DD-r2SCANH with spin-orbit coupling gives scheelite HfGeO$_4$ a calculated band gap of 7.21 eV. DFT-HSE06 gives Y$_4$Cu$_4$W$_7$O$_{29}$(SeO$_3$) (space group P1) (remark: the magnetic order is undecided) a largest atomic moment of 0.76 μB, a magnetisation of 0.04 T and a lead of parallel spins over the best other order of 0.0 meV per magnetic atom. DFT-r2SCAN gives a (11$\bar{2}$2)-oriented Zr$_5$Pb$_3$Te surface (space group P6$_3$/mcm) a work function of 4.06 eV. r2SCAN+rVV10 gives a (110)-oriented Rb$_2$Pt(CN)$_4$ surface (space group Imma) a surface energy of 0.32 J/m². DFT-r2SCAN predicts that PrPdCd (space group P$\bar{6}$2m) has a formation energy of -0.70 eV per atom. DFT-r2SCAN predicts that Ti$_4$Zn$_2$O (space group C2/m) has a shear modulus of 81 GPa and a Young's modulus of 203 GPa. DFT-r2SCAN predicts that Sc$_3$AsN (space group Cmcm) has an elongation of the equilibrium shape of 1.17, a flatness of the equilibrium shape of 1.1, a share of the equilibrium shape on its main form of face of 29 %, a mean surface energy of the equilibrium shape of 1.316 J/m², a formation energy of a 5 nm particle of -1.325 eV per atom and a sphericity of the equilibrium shape of 0.92. r2SCAN+rVV10 predicts that Li3Mg2Hg (space group Amm2) has an elongation of the equilibrium shape of 1.06, a flatness of the equilibrium shape of 1.03, a share of the equilibrium shape on its main form of face of 18 %, a mean surface energy of the equilibrium shape of 0.79 J/m², a formation energy of a 5 nm particle of -0.079 eV per atom and a sphericity of the equilibrium shape of 0.96. the study of a defect (r2SCAN, against HSE06's band edges) gives interstitial calcium in ordered In$_{0.75}$Al$_{0.25}$P (space group P$\bar{4}$3m) a defect's formation energy in mid-gap, under the growth that favours it of 2.56 eV and an interstitial's formation energy in mid-gap, from its element of 0.18 eV. DFT-r2SCAN gives Ca$_2$CoSi$_2$O$_7$ (space group P$\bar{4}$2$_1$m) a shear modulus of 33 GPa and a Young's modulus of 89 GPa. r2SCAN+rVV10 predicts that Cu$_3$BSe$_4$ (space group I$\bar{4}$2m) has a bulk modulus of 89 GPa. DFT-r2SCAN gives a (010)-oriented ScNiCu surface (space group Imma) (spin-restricted) a work function of 3.81 eV. DFT-r2SCAN gives U2Au3Ga (space group C2/c) a formation energy of -0.50 eV per atom. DFT-r2SCAN predicts that Mo$_2$IrB$_2$ (space group Pnnm) has a formation energy of -0.43 eV per atom. r2SCANh gives C40 CrSi$_2$ (space group P6$_2$22) a volume of 11.4 Å³ per atom. When CrSi2 (P6222) is measured, the volume is 12.02 Å³/atom (diffraction). the study of doping limits (r2SCAN, against HSE06's band edges) predicts that double perovskite Sr$_2$AlTaO$_6$ has a n-type doping limit below the conduction-band bottom of 0.64 eV, a p-type doping limit above the valence-band top of 0.87 eV and a lower doping limit of 0.64 eV. r2SCAN+rVV10 gives half-Heusler ScNiBi an electrons' distance to the next band at their edge of 1.54 eV, a holes' least distance to the next band, among the states near their edge of 0.00 eV, a hole mass in the lightest direction of 0.38 mₑ, a hole mass in the heaviest direction of 0.38 mₑ, a distance from the holes' edge to the other spin's of 0.00 eV and a holes' distance to the next band at their edge of 0.00 eV. DFT-r2SCAN gives TaV$_5$C$_3$ (space group C2/m) a magnetic moment of 0.00 μB per atom. DFT-r2SCAN gives the (100) surface of Ca(SCN)2 (space group C2/c) a semilocal ionisation energy of 6.80 eV. r2SCAN+U+rVV10 predicts that Fe$_2$WO$_6$ (space group P4$_2$/mnm) has a calculated least direct gap of 2.36 eV. r2SCAN+rVV10 predicts that K2TiO3 (space group Pnma) has a shear modulus of 15 GPa and a Young's modulus of 41 GPa. DFT-r2SCAN predicts that FeSi$_{26}$C$_{27}$ (space group F$\bar{4}$3m) has a shear modulus of 174 GPa and a Young's modulus of 414 GPa. DFT-r2SCAN gives Sc$_6$Cu$_2$O (space group P2$_1$/c) a shear modulus of 49 GPa and a Young's modulus of 125 GPa. r2SCAN+U gives Co3In2O8 (space group C2/m) a largest atomic moment of 0.99 μB, a magnetisation of 0.00 T and a lead of parallel spins over the best other order of -1 meV per magnetic atom.